{"formula": "HfNbC2", "sg": "Pmmm", "case": "Zr(Hf), +0.8% biaxial strain in the (100) plane (cubic {110}), 1 in 8 substituted", "xc": "PBE", "length of lattice vector a [Å]": 3.216, "unit cell dimension b [Å]": 3.253, "lattice parameter c [Å]": 4.589, "mean dopant–neighbour distance over the 6 closest atoms [Å]": 2.303, "relative change in volume per atom [%]": 0.126}
{"formula": "Ti4CN", "sg": "I-4m2", "xc": "PBEsol", "volume per atom [Å³/atom]": 12.7}
{"formula": "hexagonal diamond Sn", "sg": "P63/mmc", "case": "(0001) surface, 3.8 Å film, hydrogen-capped", "xc": "r2SCAN", "electron affinity χ [eV]": 4.14}
{"formula": "Ge3C", "sg": "P3m1", "xc": "PBEsol", "length of lattice vector a [Å]": 3.611, "lattice parameter c [Å]": 12.10, "D_calc [g/cm³]": 5.586, "⟨dNN⟩ [Å]": 2.145, "shortest interatomic distance d_min [Å]": 1.989}
{"formula": "rock-salt MgS", "sg": "Fm-3m", "case": "(001) surface, 5.2 Å film", "xc": "HSE06@PBE", "electron affinity χ [eV]": 2.11}
{"formula": "FeCr2S4", "sg": "I41/amd", "case": "Ti substituting for Cr, 1 in 8", "xc": "PBEsol", "ΔE_sub [eV]": -1.73}
{"formula": "In2GaAlN4", "sg": "Cm", "case": "In(Ga)⁰ (site 1 of 2), supercell of 32 atoms", "xc": "mBJ", "calculated largest eigenvalue gap in the neighborhood of the Fermi level [eV]": 1.520, "calculated E_LUMO − E_HOMO [eV]": 1.520}
{"formula": "Sn2GeSi", "sg": "P3m1", "case": "Ga(Sn) (site 3 of 4), 1/16 substitution", "xc": "PBEsol", "average DOS within approximately ±0.4 eV of the Fermi level [states/eV per atom]": 0.131}
{"formula": "Zn6SSe5", "sg": "Cm", "case": "(010)-oriented surface, 18.1 Å thick film", "xc": "PBE", "VBM depth below vacuum [eV]": 5.73}
{"formula": "KSnAs", "sg": "P63mc", "case": "Bi(Sn), 1/8 substitution", "xc": "WC", "calculated E_LUMO − E_HOMO [eV]": 0.000}
{"formula": "SnPb3Ge4Si4", "sg": "Cm", "xc": "PBEsol", "average DOS within approximately ±0.4 eV of the Fermi level [states/eV per atom]": 0.101, "mixing enthalpy with respect to Cm SnGeSi and Cm PbGeSi [meV/atom]": 9.313}
{"formula": "YScN2", "sg": "P4/mmm", "xc": "HSE03", "calculated min. direct gap [eV]": 0.814}
{"formula": "LuScO2Br2", "sg": "P4mm", "xc": "PBE+D3(BJ)", "volume per atom [Å³/atom]": 18.6}
{"formula": "thortveitite-type Mg2As2O7", "case": "(110)-oriented surface, 10.3 Å thick film", "xc": "r2SCAN", "remark": "doubtful: the cells may differ in a second way, such as a distortion that only some of them made, so their differences needn't come from the stated change", "VBM depth below vacuum [eV]": 8.04}
{"formula": "B2 RuTi", "xc": "PET-OMat-S (machine-learned potential)", "enthalpy of formation [eV per atom]": -0.75, "experiment": "formation enthalpy = -154 kJ/mol (calorimetry)"}
{"formula": "Li3PSe3S", "sg": "Cm", "xc": "PBE+D3(BJ)", "remark": "doubtful: it includes the strain energy of another functional's geometry", "mixing enthalpy with respect to I-42m Li3PS4 and I-42m Li3PSe4 [meV/atom]": 0.988}
{"formula": "FeSi-type RuSi", "xc": "LDA", "calculated min. direct gap [eV]": 0.304, "experiment": "band gap = 0.26 eV (electrical transport)"}
{"formula": "Pb6SeTe5", "sg": "P-3m1", "xc": "HSE06@PBE", "calculated min. direct gap [eV]": 1.002}
{"formula": "cubic ReO3", "sg": "Pm-3m", "case": "W(Re), 1/8 substitution", "xc": "r2SCAN+SOC", "remark": "doubtful: it includes the strain energy of another functional's geometry", "ΔE_sub [eV]": -2.17}
{"formula": "Hg2ZnTe3", "sg": "C2", "case": "Zn(Te)⁰ (4-fold site), biaxial ε∥ = -2%, (100) plane in the ordered lattice's basis, cell size 24 atoms, μi at pure-element values", "xc": "r2SCAN+D3(BJ)", "energy of formation [eV]": 1.51}
{"formula": "Ca3AsBr3", "sg": "Pm-3m", "xc": "r2SCAN", "bulk modulus [GPa]": 38}
{"formula": "NdBi2O4Br", "sg": "P4/mmm", "xc": "PBEsol", "average DOS within approximately ±0.4 eV of the Fermi level [states/eV per atom]": 0.613, "DOS spin polarization near EF [%]": 96.88, "max. atomic spin moment ms [Bohr magnetons]": 2.780}
{"formula": "C49 TiSi2", "sg": "Cmcm", "case": "(001) surface, 7.2 Å film", "xc": "PBEsol", "remark": "doubtful: it includes the strain energy of another functional's geometry", "γ_surf [J m-2]": 1.88}
{"formula": "Pb5S4Se", "sg": "I4/mmm", "xc": "RPBE", "calculated min. direct gap [eV]": 0.221}